Calculated properties

When NiZn3 (Pm-3m) is calculated with r2SCAN meta-GGA, the mean atomic volume is 12.6 Å^3/atom.
We ran DFT (PBEsol) on CoFeGe₂Mn₂ (P-6m2, hexagonal) and found that its formation enthalpy is -0.17 eV/atom.
When calcite-type CO₃Zn (under 20 GPa) is calculated with DFT (PBEsol), the mean atomic volume is 8.3 Å^3/atom. Experimentally, CO3Zn (R-3c) at ambient pressure has a volume of 9.39 Å³/atom (diffraction).
When N₄NbTaZr₂ (Pmm2, orthorhombic) is calculated with LDA (VWN), the electronic density of states near the Fermi level (within about 0.2 eV) is 0.327 states/eV per atom.
We ran revTPSS on CuSe (F-43m, cubic) and found that its formation enthalpy is 0.01 eV/atom. Experimentally, CuSe (P63/mmc) has a formation enthalpy of -39.6 kJ/mol (at 298 K, by calorimetry).
We ran DFT (PBEsol) on As₃Cd₂I (C2/c, monoclinic) and found that its average electron effective mass is 0.25 m_0.
When Cd5ZnS3Se3 (P3m1) (+1% biaxial strain in the (0001) plane) is calculated with r2SCAN meta-GGA, the mean atomic volume is 26.4 Å^3/atom.
When SbFeO3 (R3m) (+1.5% uniaxial strain along [0001], other dimensions held) is calculated with DFT (PBE), the hole effective mass mh* harmonically averaged over directions is 1.599 m_0, the largest local magnetic moment (spin contribution) is 3.747 μB, the E_strained − E_unstrained is 0.750 meV atom⁻¹ and the uniaxial tensile stress (negative in compression) is 1.495 GPa.
When MoNaO₁₅V₅ (Cm, monoclinic) is calculated with PBE+U, the mean atomic volume is 13.2 Å^3/atom.
We ran r2SCAN meta-GGA on GeO₈Si₂Sn (C2, monoclinic) (under uniaxial strain of -0.8% in the [100] direction) and found that its longest Si–neighbour distance in the first coordination sphere is 1.627 Å.
We ran DFT (PBEsol) on TaNb2N3 (Cm) and found that its unit cell dimension a is 7.651 Å, its unit cell dimension b is 2.931 Å, its length of lattice vector c is 5.829 Å, its theoretical density is 10.62 g/cm³, its average nearest-neighbor distance is 2.210 Å and its conventional unit cell angle β is 102.2 deg.
We ran r²SCAN+D3(BJ) on GeTe₄Zr (Cmc2₁, orthorhombic) (under uniaxial strain of -1.2% in the [001] direction) and found that its mean atomic volume is 29.7 Å^3/atom. In experiments on unstrained GeTe4Zr (Cmc21), the volume is 29.04 Å³/atom (150 K, diffraction).